DFT results

At the PBEsol level, Sr on the Ba site (SrBa) in BaRh2 (Fd-3m, No. 227) (1 out of 8) shows a density of states within about 0.4 eV of the Fermi energy of 1.276 states/eV per atom.
According to PBE0@PBE, the ordered AlAs0.5Sb0.5 (11-20) surface (P3m1, No. 156) (film 8.4 angstroms in thickness) has an electron affinity (EA) of 3.30 eV.
At the PBE level, Ca on the Na site (CaNa) in NaCrSe2 (R-3m, No. 166) (1 out of 7) shows a net spin magnetisation per cell of 22 μB and a maximum atom-resolved spin moment of 3.166 μB.
At the PBE level, the ThCr2Si2-type BaCo2As2 (101) surface (I4/mmm, No. 139) (film 11.4 angstroms in thickness) shows a calculated band gap of 0.00 eV. Experiment gives bulk BaCo2As2 (I4/mmm) a band gap of 0 eV (a metal, no gap).